Calculated properties

* thenardite (sodium sulphate): r2SCAN ε$_{∞}$ 2.18
* potassium nitrate phase II: BLYP ε$_{∞}$ 2.02
* LiBa4Ta3O12 (space group P63mc): HSE06 ε$_{∞}$ 4.11
* alpha-tin monoselenide (space group Pnma): PBE0 ε$_{∞}$ 12.7 [measured: electronic permittivity 18 (single crystal, along b, 295 K, far-infrared reflectance)]
* wurtzite cadmium sulphide, on the r2SCAN+rVV10 structure: HSE06 (remark: on the structure from r²SCAN+rVV10) ε$_{∞}$ 5.09 [measured: electronic permittivity 5.31 (wurtzite)]
* scheelite-type CaMoO4 (space group I41/a): PBE+D3 ε$_{∞}$ 3.96
* orthorhombic barium magnesium fluoride (BaMgF$_{4}$) (space group Cmc2$_{1}$), on the r2SCAN+rVV10 structure: r2SCAN ε$_{∞}$ 2.25
* kyawthuite (bismuth antimonate) (space group C2/c), on the r2SCAN+rVV10 structure: r2SCAN ε$_{∞}$ 5.00
* chalcopyrite-type zinc silicon phosphide, on the r2SCAN structure: HSE06 (remark: on the structure from r²SCAN) ε$_{∞}$ 8.87 [measured: electronic permittivity 9.26 (in the basal plane, 300 K, infrared reflectivity)]
* orthorhombic CuGeO3 (space group Pmma), on the r2SCAN+U+rVV10 structure: HSE06 (remark: on the structure from r²SCAN+U+rVV10) ε$_{∞}$ 3.51 [measured: electronic permittivity 3 (along y, axis labelled y in source)]
* tetragonal bismuth oxyselenide (Bi$_{2}$O$_{2}$Se) (space group I4/mmm): PBE+D3 ε$_{∞}$ 12.6 [measured: electronic permittivity 13.3 (single crystal, in the basal plane, infrared reflectivity fit)]
* triclinic silver dimolybdate: r²SCAN0 ε$_{∞}$ 4.28